Calculated properties

Formula & Space group & System & Method & Result & lab value \\
\hline
Mo5Ge3 & I4/mcm & - & r2SCAN & E$_f$ -0.1 eV atom⁻¹ & - \\
Rh(100) surface at 530 K under an incident Rh flux of 0.05 ML/s & - & - & PBE & terrace migration barrier 0.912 eV; step-down diffusion barrier 1.21 eV & - \\
Th3Rh2B2C3 & I4/mmm & - & r2SCAN & density 10.42 g/cm^3; energy relative to the most stable decomposition products 22 meV/atom; cohesive energy per atom 7.07 eV atom⁻¹; electronic DOS g(E$_F$) 0.23 per eV per atom & - \\
oxygen-bridged silicon dimer capped with fluorine on the left and hydrogen on the right & - & - & r2SCAN ΔSCF with a full core hole & O 1s CLS -0.70 eV; Si(2p) core-electron binding energy shift at the left atom 1.82 eV & - \\
ZrPtGe & Pnma, No. 62 & hydrogen interstitial defect & r2SCAN & H binding energy (one added atom) -0.48 eV; ΔV$_{rel}$(H_i) 2.3 Å^3; change in total magnetic moment of the cell on adding one H atom 0.00 μ_B & - \\
Ba$_3$Ag$_4$S$_5$ & P$\bar{1}$, No. 2 & - & HSE06 & calculated minimum direct band gap 1.97 eV & - \\
CsRbNa4O3 & I4mm & - & r2SCAN & density 3.76 g/cm^3; energy relative to the most stable decomposition products 15 meV/atom; cohesive energy per atom 2.84 eV atom⁻¹ & - \\
SiC: 4H-SiC with 2 O and 1 H added, structure 5e0fb2 & - & - & PBEsol & E$_{rel}$ (start = 0) -1.28 eV & - \\
RbPd$_2$P$_2$ & I4/mmm, No. 139 & (103) surface & r2SCAN & surface energy per unit area 0.5 J m⁻² & - \\
lithium scandium bromide & C2, No. 5 & - & r2SCAN & average volume per atom 25 A^3/atom & - \\
Pt$_3$Ga$_2$Al$_4$ & P$\bar{3}$m1, No. 164 & - & r2SCAN & E$_f$ -0.9 eV atom⁻¹ & - \\
sodium orthosilicate & Cmcm, No. 63 & - & r2SCAN & average volume per atom 13 A^3/atom & Na4SiO4 (P-1): volume 12.71 Å³/atom (diffraction) \\